| compound | space group | system | method | remark | result | observed |
|---|---|---|---|---|---|---|
| MoP2 | Cmc2_1, orthorhombic | +1.6% biaxial strain in the (001) plane | AM05 | - | mean density of states in a window of roughly ±0.2 eV centred on EF 0.189 states/eV per atom | - |
| 9R-ZnS | - | - | HSE06 | - | mean atomic volume 20.0 Å³ per atom | ZnS (4-layer polytype, P63mc): volume = 19.81 Å³/atom (diffraction) |
| Ca2Ta2O7 | P21 | - | PBEsol | - | wavenumber of the lowest-lying optical phonon at the Brillouin zone centre (negative if imaginary) 48.57 cm^-1; mean clamped-ion dielectric constant 4.558; directionally averaged long-wavelength refractive index 2.135 | - |
| Hg3Be2Se4Te | R3m, rhombohedral | - | PBEsol | - | mean atomic volume 24.9 Å³ per atom | - |
| WTi2IrO8 | Cmm2, orthorhombic | +0.75% uniaxial strain along [001] | LDA | - | mean density of states in a window of roughly ±0.4 eV centred on EF 0.254 states/eV per atom | - |
| SrMg2Cd6 | Immm, orthorhombic | - | HSE03 | doubtful | mean density of states in a window of roughly ±0.2 eV centred on EF 0.290 states/eV per atom | - |
| TaMoCo4Al2 | P4/mmm, tetragonal | - | OFR2 | - | mean atomic volume 12.6 Å³ per atom | - |
| In2GaTeSe2 | Cm, monoclinic | -2% uniaxial strain along [100] | HSE06+D3 | - | computed Eg^dir 1.294 eV | - |
| palmierite-type Ba3Nb2O8 | - | at 3 GPa | HSE06 | - | volume change -3.990 % | - |
| As2S3 | P-1 | - | rev-vdW-DF2 | - | harmonic average of the effective mass of holes over crystal directions 1.253 m_e | - |
| C12H12Cl4AgN2 | P-1, triclinic | - | r2SCAN+D3(BJ) | doubtful: a missing or small moment may come from starting with too little spin, or none | formation energy from the elements -0.22 eV per atom | - |
| C52H62Si2 | P-1 | at 3 GPa | non-SCC DFTB+LJ (tight binding) | - | computed energy gap 0.67 eV | - |